Computed values

[r2SCAN+rVV10] Ba3Ag2 in I4/mmm: volume = 38.6 Å³/atom
[HSE] MgPtAu2O4 in C2/m: volume = 12.8 Å³/atom
[r²SCAN] Li2SiO3 in Cmc2_1: volume = 9.8 Å³/atom; vs lab value: volume = 9.83 Å³/atom (298 K, diffraction)
[HSE06+D3] C6ON4 in P21/c: volume = 15.0 Å³/atom; vs lab value: volume = 14.86 Å³/atom (100 K, diffraction)
[r2SCAN+rVV10] Ba5Bi2O2 in Cc: volume = 35.5 Å³/atom
[r2SCAN+rVV10] Hf2ZrO in Cc: volume = 17.3 Å³/atom
[r²SCAN] Co2AlSi2 in P-3m1: volume = 12.1 Å³/atom
[r²SCAN] AgZn2GaSe4 in I-42m: volume = 23.8 Å³/atom
[r²SCAN] NdMnSi in P4/nmm: volume = 21.0 Å³/atom
[r²SCAN] ScAg3 in Pmmn: volume = 18.1 Å³/atom
[r²SCAN] MgAuIn in F-43m: volume = 22.4 Å³/atom
[r²SCAN] DyZrSn in I4/mmm: volume = 26.2 Å³/atom
[r2SCANh] CuGaSnS4 in I-4: volume = 21.9 Å³/atom
[HSE06+D3] Na2SiOS2 in Cmc2_1: volume = 19.0 Å³/atom
[r²SCAN] Ru2MnAl in Fm-3m: volume = 13.1 Å³/atom
[r2SCAN+rVV10] Ca2MgWO6 in P2_1/c: volume = 11.4 Å³/atom; vs lab value: volume = 11.60 Å³/atom (293 K, diffraction)
[r²SCAN] Al2SeS2 in I4_1md: volume = 24.6 Å³/atom
[r²SCAN] SmPtGe2 in Immm: volume = 19.8 Å³/atom
[r²SCAN] MgHg2Te3 in Cc: volume = 34.8 Å³/atom
[r²SCAN] NaGa4 in I4/mmm: volume = 19.6 Å³/atom; vs lab value: volume = 20.17 Å³/atom (diffraction)
[r²SCAN] Li2MgGeO4 in Pc: volume = 10.8 Å³/atom
[r²SCAN] Sc7Al3 in Cmmm: volume = 21.4 Å³/atom
[r²SCAN] Mg3Si9B36C in R3m: volume = 10.2 Å³/atom
[r2SCAN+rVV10] Zr5Ge2Sb2 in Cmcm: volume = 20.3 Å³/atom